Calculated properties

Y2SiI2 (P-3m1)
functional: r2SCAN
calculated band gap: 0.31 eV

Mn2 O6 Te1 Zn1 (R3)
functional: r2SCAN+U+rVV10
theoretical density: 5.91 g/cm3
formation energy ΔE$_{cp}$ relative to the most competing phases: 44 meV per atom

Al1 Ba2 Cl1 O7 Si2 (P4bm)
functional: HSE06
formation energy per atom: -3.03 eV per atom

Cr3NiSi4 (R3)
functional: r2SCAN
formation energy per atom: -0.22 eV per atom

Cu1 Hf1 O5 Sn1 (Cc)
functional: r2SCAN+rVV10
remark: the magnetic order is undecided
maximum on-site magnetic moment: 0.71 Bohr magnetons
saturation magnetization: 0.12 T
ferromagnetic stabilization energy relative to the lowest competing magnetic order: 1 meV per magnetic atom

Co1 Cu1 Ga1 Pd5 S2 (C222), double counting: fixed, bands: pbesol, kelvin: 600
functional: PBEsol+DMFT at 600 K with a fixed double counting
relative DMFT spectral weight of the magnetic ions at the poorer gap edge (taken as 0 for no gap or a gap set by a wide band): 0.00 %

Al1 La2 N5 W1 (C2/m)
functional: r2SCAN
theoretical density: 6.29 g/cm3
formation energy ΔE$_{cp}$ relative to the most competing phases: 130 meV per atom
atomization energy per atom: 6.15 eV per atom

cupric ferrite (P$\bar{1}$)
functional: r2SCAN+U
magnetic moment: 0.00 μB per atom
measured: CuFe2O4 (spinel, Fd-3m): saturation moment per atom = 0.186 μB (from saturation magnetisation)

BaPoO3 (R3c)
functional: r2SCAN
theoretical density: 7.49 g/cm3
atomization energy per atom: 4.52 eV per atom

Ba1 Mo1 S3 (Pm)
functional: r2SCAN
calculated minimum direct energy gap: 0.49 eV

niobium monoarsenide (I4$_1$md), (1 0 3) facet
functional: r2SCAN
surface energy: 1.96 J/m2

In1 O9 W3 (P6mm), no spin
functional: r2SCAN
theoretical density: 7.45 g/cm3
atomization energy per atom: 6.15 eV per atom
density of states at the Fermi level: 0.108 per eV per atom

Ti3GaO (Cmcm)
functional: r2SCAN
elastic shear modulus: 82 GPa
elastic modulus (E): 211 GPa

Mg4 O5 Sn1 (P4mm)
functional: r2SCAN+rVV10
formation energy per atom: -2.62 eV per atom

BiB3O6 (C2)
functional: r2SCAN+rVV10
volume: 10.8 A^3/atom
measured: volume = 11.13 Å³/atom (diffraction)

Bi2 Nb1 Sb1 (P4/nmm)
functional: r2SCAN+rVV10
theoretical density: 9.54 g/cm3
formation energy ΔE$_{cp}$ relative to the most competing phases: 223 meV per atom
atomization energy per atom: 3.63 eV per atom
density of states at the Fermi level: 0.45 per eV per atom